Computed values

MnSeO4 in Cmcm, spins alternating (001) planes; DFT (PBEsol); maximum spin magnetic moment on a single atom: 4.326 Bohr magnetons; energy relative to the FM-initialized state: -67.64 meV per Mn atom [measured: MnSeO4 (α, NiSO4 type, Cmcm): ordered moment = 4.76 μB (for Mn, 5 K, neutron diffraction)]
orthorhombic CuSeO$_4$ (copper selenate) in Cmcm; PBE+U; maximum spin magnetic moment on a single atom: 0.774 Bohr magnetons [measured: CuSeO4 (Pnma): ordered moment = 0.9 μB (for Cu, give or take 0.1, at 7.2 K, by neutron diffraction, on a powder)]